According to rSCAN, HfTi2VO8 in No. 35 has a largest atomic spin magnetic moment of 0.978 μ_B.
At the LDA level, Pb2SnTiO6 in No. 123 (remark: doubtful: it includes the strain energy of another functional's geometry) shows a heat of formation of -2.17 eV/atom.
According to PBEsol, a two-dimensional crystal of HfPtSe10 (in the unit cell of HfZrSe10) has a D(E) averaged from about 0.2 eV below to about 0.2 eV above E_F of 0.659 states/eV per atom.
According to PBE, TlGaSeTe in No. 69 (-2% uniaxial strain parallel to [100]) has a cell length a of 6.606 angstrom, a b-axis length of 11.88 angstrom, a c-axis length of 12.15 angstrom, a density ρ of 6.694 g/cc, a mean NN distance of 2.729 angstrom and a distance from thallium to the closest atom in its first coordination shell of 3.303 angstrom.
According to PBE, beta-MgPd3 in Pm-3m has a density ρ of 9.130 g/cc, a mean NN distance of 2.806 angstrom, a cell length a of 3.968 angstrom and a Mg-site bond length averaged over the 12 nearest neighbours of 2.806 angstrom.
According to Stillinger-Weber (force field), Zn4SSe2Te in No. 156 has a G_Hill of 34.45 GPa, a Young's modulus (Voigt–Reuss–Hill average) of 91.01 GPa, an elastic stiffness coefficient c11 of 151.0 GPa, an elastic stiffness coefficient c12 of 72.43 GPa, an elastic stiffness coefficient c13 of 52.35 GPa and an elastic stiffness coefficient c33 of 117.3 GPa.
According to RPBE, Sc2PbHfO6 in Pmn21 has an electron band mass of 2.89 m_0.
According to PBEsol, NaInS2 in No. 166 (remark: without LO-TO splitting) has a highest-frequency Γ mode without LO–TO splitting of 284 cm^-1. Experiment gives NaInS2 (rhombohedral layered, R-3m) a highest zone-centre phonon of 293 cm⁻¹ (film, 300 K, Raman).
At the r²SCAN level, Cd2CoBiO6 in No. 36 shows a largest atomic spin magnetic moment of 2.900 μ_B.
At the PET-MAD-S 1.6 (machine-learned potential) level, SnSiO4 in No. 31 (+1.2% (001) biaxial strain) shows an elastic strain energy of 3.590 meV per atom and an average of the two in-plane principal stresses (tension taken as positive) of 4.839 GPa.
According to HSE06, Sr4Te3Se in No. 221 has a calculated band gap of 2.64 eV.
According to PET-OMat-S (machine-learned potential), Co2Ni2SiGe in Pm (-0.75% uniaxial strain along [001]) has an average volume per atom of 11.2 Å^3/atom.